Computed values

Crystal & Symmetry & Method & Result & experiment \\
\hline
monoclinic O1 Sb2 Se2 & C2/m & vdW-DF-cx & calculated energy band gap 0.64 eV & - \\
AgSH & Ama2 & DFT (r2SCAN) & magnetic moment per atom 0.00 μ_B/atom & - \\
monoclinic Bi1 Br1 Mg1 S2 & C2/m & DFT (r2SCAN) & formation energy from the elements -1.09 eV per atom & - \\
rhombohedral Ca1 F6 Ni1 & R-3 & r2SCAN+U & D$_{calc}$ 3.46 g/cm³; E$_{compound}$ − E$_{competing}$ phases -63 meV/atom & - \\
rhombohedral Cd1 Mg1 O6 Pb2 & R3 & AFQMC on cohesion (against r2SCAN) & ΔE$_{coh}$ (AFQMC − DFT) 0.12 eV per atom & - \\
trigonal Cr1 F3 Tl1 & P3$_1$21 & r2SCAN+U+rVV10 & magnetic moment per atom 0.80 μ_B/atom & - \\
monoclinic Ba2 Mo1 O6 Sm1 & C2/m & r2SCAN+U & V/N 15.4 A^3/atom & Ba2 Mo1 O6 Sm1 (I4/mmm): volume 15.25 Å³/atom (diffraction) \\
Ba4Fe3O7 & Imm2 & r2SCAN+U & formation energy from the elements -2.29 eV per atom & - \\
orthorhombic Eu1 O3 Si1 & P2$_1$2$_1$2$_1$ & r2SCAN+U, with Eu²⁺ and U = 5 eV & electronic band gap from Hubbard-corrected r2SCAN with 4f states included 2.57 eV & - \\
rhombohedral Ge3 O7 Rb2 & R-3 & hybrid DFT (HSE06) & V/N 13.8 A^3/atom & - \\
monoclinic As2 Mg2 O7 & Cm & r2SCAN+rVV10 & D$_{calc}$ 3.92 g/cm³; E$_{compound}$ − E$_{competing}$ phases 169 meV/atom; E$_{coh}$ 4.63 eV per atom & As2 Mg2 O7 (thortveitite type, C2/m): density 4.004 g/cm³ (X-ray density) \\
mixed-valence perovskite CsAuCl$_3$ & - & DD-r2SCANH with spin-orbit coupling & calculated energy band gap 0.93 eV & - \\